Simulation summary

r²SCAN gives tetragonal Ba₂SiAs₄ (I-42d, No. 122) a V/N of 29.1 Å^3/atom.
Measurements on Li2PdAl (F-43m) find a volume of 13.72 Å³/atom (diffraction). r²SCAN predicts that cubic Li₂PdAl (F-43m, No. 216) has a V/N of 13.9 Å^3/atom.
r²SCAN predicts that orthorhombic Cs₂BrClF₂ (Cmmm, No. 65) has a V/N of 29.9 Å^3/atom.
r²SCAN gives BS (I4/m) a V/N of 13.6 Å^3/atom.
LDA predicts that orthorhombic Cu₅SnSb₃ (Imm2, No. 44) has a V/N of 17.3 Å^3/atom.
Measurements on MgWO4 (P2/c) find a volume of 11.00 Å³/atom (diffraction). r²SCAN predicts that orthorhombic MgWO₄ (Cmcm, No. 63) has a V/N of 13.2 Å^3/atom.
r²SCAN gives CsAg2Sb2 (I4/mmm) a V/N of 29.2 Å^3/atom.
In experiments on HgBr2 (Cmc21), the volume is 32.73 Å³/atom (diffraction). HSE06+D3 predicts that tetragonal HgBr₂ (I-42d, No. 122) has a V/N of 32.0 Å^3/atom.